formula & space group & system & theory & remark & volume [Å³/atom] & expt. \\
\hline
SrRuO3 & Cmcm & - & SevenNet-l3i5 (machine-learned potential) & - & 12.5 & SrRuO3 (Pnma): volume = 12.08 Å³/atom (diffraction) \\
SrCu2O3 & Cmmm & -3.6% biaxial strain in the (010) plane & PET-MAD-S 1.6 (machine-learned potential) & - & 12.5 & - \\
K$_4$ZnAsP & R3m & uniaxially strained by +3% along [11-20] & MACE-MPA-0 (machine-learned potential) & - & 36.4 & - \\
CoNi$_2$GeAl$_2$ & P4mm & uniaxially strained by +2.4% along [110] & PBE & - & 12.3 & - \\
Ga$_3$PSb$_2$ & P3m1 & uniaxially strained by +1% along [11-20] & PET-OMAD-S (machine-learned potential) & - & 25.7 & - \\
MgGePBi & R3m & - & PBE & - & 26.4 & - \\
Al2BN3 & P3m1 & - & PET-OMAD-S (machine-learned potential) & - & 9.0 & - \\
zirconium manganese arsenide ZrMnAs & Pnma & - & PBE & - & 16.1 & - \\
ReMo$_3$S$_8$ & Pmm2 & - & PBE+D3(BJ) & - & 17.2 & - \\
chromium niobium fluoride CrNbF$_6$ & I4/mmm & - & PBE & - & 17.7 & volume = 16.22 Å³/atom (293 K, diffraction) \\
Ga$_7$P$_4$Sb$_3$ & Cm & +0.75% (001) biaxial strain & PBE & - & 24.6 & - \\
byströmite (MgSb$_2$O$_6$) & - & - & PBE & - & 11.6 & volume = 10.97 Å³/atom (diffraction) \\
TiWO4 & Cmmm & -1.2% biaxial strain in the (001) plane & CHGNet 0.3.0 (machine-learned potential) & doubtful: it relaxed to a cell whose proportions differ from the given one's by over 8% & 11.4 & - \\
SiGe & R3 & - & PBEsol & - & 21.4 & - \\
tungsten manganese silicide W$_2$Mn$_3$Si & P6$_3$/mmc & ↑↓↑↓ spin stacking of (0001) planes & PBEsol & - & 12.4 & - \\
rutile SnO2 & P42/mnm & +2.4% biaxial strain in the (110) plane & PBEsol & - & 12.7 & unstrained SnO2 (P42/mnm): volume = 11.91 Å³/atom (diffraction) \\